1. Co5Al (space group #123): hybrid DFT (HSE06) magnetic moment 1.59 μB/atom
2. ordered BaSe0.4S0.4Te0.2 (space group #71): DFT (PBEsol) formation energy -2.01 eV/atom
3. H8Zn3P2O12 (space group #14): DFT (r2SCAN) formation energy -1.62 eV/atom [measured: H8Zn3P2O12 (β-hopeite, Pnma): formation enthalpy = -4091.5 kJ/mol (298 K)]
4. Ag5F4I (space group #87): M08-SO calculated band gap 4.22 eV
5. GdCuF6 (space group #166), on the lattice of LaCuF6: r2SCAN0 calculated band gap 4.36 eV
6. MgAg2SiS2Se2 (space group #5): MS0 calculated smallest direct gap 1.710 eV
7. CoAu3 (space group #139): DFT (LDA) (remark: not the ground state) magnetic moment 0.41 μB/atom
8. PtPd2Al (space group P4/mmm): DFT (r2SCAN) elastic Debye temperature 325.6 K
9. Li2CuBiS4 (space group #7): PET-MAD-S 1.6 (machine-learned potential) formation energy -0.69 eV/atom
10. CaMn2O5 (space group #59): DFT (r2SCAN) magnetic moment 0.00 μB/atom
11. NiSiP2 (space group R3m): PET-OMat-S (machine-learned potential) volume 17.0 Å³/atom
12. Ba2MgSeO6 (space group #225), -1.2% biaxial strain in the (001) plane: DFT (r2SCAN) median energy of the optical transitions 10.13 eV, energy relative to the unstrained cell 2.640 meV/atom, mean in-plane stress, positive in tension -2.581 GPa
13. TaRuNi4 (space group F-43m): LAK density of states within about 0.2 eV of the Fermi level 0.972 states/eV per atom, spin polarisation near the Fermi level -42.21 %, largest spin moment on one atom 0.953 μB
14. Ni4ZnGaN2 (space group #187): DFT (PBEsol) bulk modulus 171 GPa
15. RePtSe2Te2 (space group #164): hybrid DFT (HSE06) magnetic moment 0.31 μB/atom
16. MgCd5SeTe5 (space group #156): SCAN0 calculated band gap 2.39 eV
17. Zr2PbC (space group #194): hybrid DFT (HSE06) density of states within about 0.2 eV of the Fermi level 0.347 states/eV per atom
18. MnFe2CoNi (space group Fmm2), +2% uniaxial strain along [010], other dimensions held: vdW-DF2 density of states within about 0.2 eV of the Fermi level 1.270 states/eV per atom, spin polarisation near the Fermi level -1.83 %, largest spin moment on one atom 2.138 μB
19. CaMgPH (space group R-3m): DFT (PBEsol) volume 18.1 Å³/atom
20. orthorhombic PbO, +1.6% uniaxial strain along [001], other dimensions held: CAM-B3LYP calculated band gap 5.88 eV [measured: unstrained PbO (Pbcm): band gap = 2.7 eV (at an unstated temperature)]
21. CdWSe4 (space group #13): PET-OMat-S (machine-learned potential) formation energy -0.22 eV/atom
22. Ca3LaSe4 (space group #65): MS-B86bl density of states within about 0.2 eV of the Fermi level 0.279 states/eV per atom
23. CoAlY (space group #62): PET-OMat-S (machine-learned potential) shear modulus (Hill average) 45.03 GPa, Young's modulus (Hill average) 116.0 GPa, Poisson's ratio (Hill average) 0.288, longitudinal speed of sound in a polycrystal 5.302 km/s, transverse speed of sound in a polycrystal 2.894 km/s, elastic Debye temperature 366.7 K
24. K2SiAs2 (space group #72): DFT (PBEsol) transverse speed of sound in a polycrystal 1.953 km/s, elastic Debye temperature 210.9 K
25. C2H3P5O2 (space group #19): rVV10 bulk modulus 11 GPa
26. Ag2AuSb4 (space group #12): r2SCAN+SOC density of states within about 0.2 eV of the Fermi level 0.492 states/eV per atom
27. ferroelectric orthorhombic HfO2, +1.12% shear strain between [010] and [001]: DFT (PBEsol) energy relative to the unstrained cell 0.411 meV/atom, shear stress 1.026 GPa
28. CdPb5O6, freestanding sheet, on the lattice of CdSn5O6: hybrid DFT (HSE06) calculated smallest direct gap 2.904 eV
29. Ni2Ag2In5Bi (space group P3m1), -1.5% biaxial strain in the (0001) plane: hybrid DFT (HSE06) calculated band gap 0.00 eV
30. Pb4SSe2Te (space group R3m), R3m order with 10% unlike pairs: hybrid DFT (HSE06) calculated band gap 0.75 eV
31. ordered Ga0.5Al0.5Se (space group #187), on the lattice of GaAlTe2: SCAN+rVV10 calculated band gap 0.41 eV
32. MoIrSi (space group Pnma): HSEsol+SOC calculated band gap 0.00 eV